Computed values

RbInS2 [C2/c] | r²SCAN+D4 | computed band gap 2.7 eV
Ag6Mo10O33 [P-1] | r²SCAN+D3 | computed band gap 2.0 eV
orthorhombic SrH2 | vdW-DF3-opt2 | cell length a 6.287 Å | unit-cell edge length b 3.815 Å | c-axis lattice parameter 7.253 Å; vs observed: a = 6.382, b = 3.874, c = 7.322 Å (powder X-ray diffraction, on the paper's own axes)
chalcopyrite ZnGeP2 | r²SCAN, Reuss's bound at 300 K | bulk modulus K 82 GPa; vs observed: bulk modulus 79 GPa (energy-dispersive x-ray diffraction in a diamond anvil cell)